Task: estimate the PET-OMAD-S (machine-learned potential) result for aluminium sulphide (space group R-3c, no. 167).
Answer: B0 100 GPa

Experimentally, Hf (P63/mmc) has a bulk modulus of 109 GPa.
Q: What does optB88-vdW give for face-centered cubic hafnium?
A: The B0 is 107 GPa.

In experiments on Pb (Fm-3m), the bulk modulus is 44 GPa (298 K).
Q: What does DFT (PBEsol) give for Pb (space group Fm-3m)?
A: The B0 is 48 GPa.

As measured, CoSi (P213) at ambient pressure has a bulk modulus of 207 GPa.
Q: What does PET-OMAD-S (machine-learned potential) give for B20 cobalt monosilicide (space group P213, no. 198) (at 1.5 GPa)?
A: The B0 is 233 GPa.

Task: estimate the PET-OMAD-S (machine-learned potential) result for antifluorite Rb2S (space group Fm-3m).
Answer: B0 19 GPa

Task: estimate the PET-OMat-S (machine-learned potential) result for N1 W1 Zr1 (space group P3m1, no. 156).
Answer: B0 223 GPa

Task: estimate the PET-OMAD-S (machine-learned potential) result for Zr3TiNi4Sn4 (space group P-43m).
Answer: B0 127 GPa

Q: What does r2SCAN meta-GGA give for B1 Ga1 P2 (space group P3m1, no. 156)?
A: The B0 is 111 GPa.

Task: estimate the PET-MAD-S 1.6 (machine-learned potential) result for Al2 In1 N4 Sc1 (space group I-4, no. 82).
Answer: B0 171 GPa

Q: What does PET-OMAD-S (machine-learned potential) give for Ca1 Pb3 S4 (space group Pm-3m, no. 221)?
A: The B0 is 54 GPa.

Q: What does DFT (PBEsol) give for Al1 Ga1 N2 (space group R-3m, no. 166) (+1% biaxial strain in the (11-20) plane)?
A: The B0 is 231 GPa.

Task: estimate the SevenNet-l3i5 (machine-learned potential) result for N1 Nb1 Ta1 (space group P3m1, no. 156).
Answer: B0 253 GPa